Computed values

Crystal & Symmetry & System & lab value & Method & Remark & Effective mass of electrons [m₀] \\
\hline
C6H6N2O4S & Cc, monoclinic & strained +0.75% in shear between [001] and [010] & - & GLLB-SC & doubtful & 8.15 \\
Br6Ca6O2S & P-31m, trigonal & at the lattice parameters of Ca6SO2Cl6 & - & r2SCAN+D3(BJ) & - & 0.69 \\
BiLa6O6Sb & Cm, monoclinic & - & - & DFT-PBEsol & - & 0.83 \\
α-SnSe & Pnma & - & - & rev-vdW-DF2 & - & 0.16 \\
C2H4P4 & Cc & - & - & r2SCAN+D3(BJ) & - & 1.45 \\
AgGaS2 & R-3m, rhombohedral & strained +0.75% in shear between [11-20] and [1-100] & - & DFT-r2SCAN & doubtful & 0.33 \\
Y6WS12 & R-3 & -0.8% biaxial strain in the (0001) plane & - & GLLB-SC & - & 0.93 \\
AsS & C2/c & at 3 GPa & - & DFT-r2SCAN & doubtful & 0.50 \\
Cd2Hg2MgS5 & R3m, rhombohedral & - & - & DFT-r2SCAN & - & 0.11 \\
Hg3S5Zn2 & Cm, monoclinic & - & - & DFT-PBEsol & doubtful: the gap is so narrow that the bands may be inverted & 0.04 \\
SrTiO3 & Amm2 & - & SrTiO3 (Pm-3m): electron mass = 1.5 mₑ (a cyclotron mass, at a low temperature, by quantum oscillations, on electron-doped single crystals) & DFT-PBEsol & - & 0.58 \\
Bi4SSeTe4 & Cm, monoclinic & - & - & MS1 & - & 0.15 \\
O6PbPdSe2 & C2/c, monoclinic & at the lattice parameters of BaPdSe2O6 & - & DFT-r2SCAN & - & 1.63 \\
Al2As5BGa2 & P1, triclinic & P1 ordered phase, 63% dissimilar pairs & - & DFT-PBEsol & doubtful: it relaxed to a cell whose proportions differ from the given one's by over 8% & 0.31 \\
CCl3F3Sn & C2/m & - & - & r2SCAN+D3(BJ) & doubtful & 2.42 \\
OZn & - & strained +0.75% in shear between [11-20] and [1-100] & unstrained OZn (P63mc): electron mass = 0.28 m_e (density-of-states) & DFT-r2SCAN & - & 0.19 \\
C10Br8 & P21/c & - & - & PBEsol+D3(BJ) & - & 1.78 \\
F4O2Rb2Te & I4/m, tetragonal & - & - & DFT-PBEsol & - & 0.89 \\
C10H6Cl2N2S2 & P-1 & at 4 GPa & - & optB88-vdW & - & 0.74 \\
Ba3O12SrTi4 & Amm2, orthorhombic & - & - & optB88-vdW & - & 0.60 \\
Cl8I3Sb & P-1, triclinic & - & - & r2SCAN+D3(BJ) & - & 2.06 \\
K2O5Sn2 & C2/m, monoclinic & - & - & DFT-r2SCAN & - & 0.36 \\
C8H20AuF6N4P & C2/m, monoclinic & at p = 1 GPa & - & rVV10 & doubtful & 1.69 \\
Cl6PbSi & Fm-3m, cubic & - & - & DFT-HSE06 & - & 0.34 \\
SrAgAs & Immm & - & - & DFT-HSE06 & doubtful: the gap is so narrow that the bands may be inverted & 0.15 \\
CaO3Ti & P4mm, tetragonal & - & - & DFT (LDA) & - & 0.60 \\
Hf2GeSiO8 & P-4m2 & +1.5% biaxial strain in the (001) plane, other dimensions held & - & DFT (LDA) & - & 0.61 \\
LiSe2Yb & R-3m, rhombohedral & - & - & DFT-r2SCAN & - & 0.42 \\
C22H15I2O6P & P1, triclinic & - & - & r2SCAN+D3(BJ) & doubtful & 4.50 \\
I6MgNaY & P312, trigonal & - & - & MN15-L & doubtful & 0.77 \\
ClCsO2 & Cmcm, orthorhombic & - & - & DFT-PBEsol & - & 0.81 \\
M'-LuO4Ta & P2/c, monoclinic & +2% (100) biaxial strain, out-of-plane dimension fixed & - & BEEF-vdW & - & 2.24 \\